DFT (PBEsol) run on HfSi₂N₄ (Imma, No. 74) finished: electron effective mass = 0.35 electron masses
PBE+D4 run on wurtzite boron nitride, under biaxial strain of +2.4% in the (0001) plane (remark: without LO-TO splitting) finished: highest zone-center phonon = 1092 cm⁻¹; vs measured: unstrained BN (hexagonal, P63/mmc): highest zone-centre phonon 1370 cm⁻¹ (Lorentz oscillator parameters from literature infrared data)
vdW-DF-C09 run on ScTaO4 (Pc) (remark: doubtful) finished: hole mass (harmonic mean over directions) = 4.308 m_e
DFT-LDA run on ordered Mg₀.₅Zn₀.₅O (R3̄m, No. 166) (remark: doubtful: it includes the strain energy of another functional's geometry) finished: energy relative to the Pmc21 structure = -6.76 meV/atom
DFT (PBE) run on ordered Hf₀.₅Zr₀.₅O₂ (P4̄m2, No. 115), under biaxial strain of -1.6% in the (001) plane finished: static dielectric constant = 58.1; vs measured: Hf0.5Zr0.5O2 (alloy, mixed orthorhombic/tetragonal): static permittivity 36 (298 K, 10 nm ALD film, oxygen-rich (10 s ozone dose), 1 kHz, zero bias, small-signal capacitance)
DFT (PBEsol) run on CaCdS₂O₈ (Amm2, No. 38), -1.2% [100] uniaxial strain (remark: doubtful) finished: hole mass (harmonic mean over directions) = 3.040 m_e
DFT (PBEsol) run on In2AuSb (F-43m) finished: volume = 23.5 Å³ per atom
SevenNet-0+D3(BJ) (machine-learned potential) run on HfSnSi₂O₈ (I4̄m2, No. 119) finished: lowest optical phonon at the zone centre (negative if imaginary) = 136.7 cm⁻¹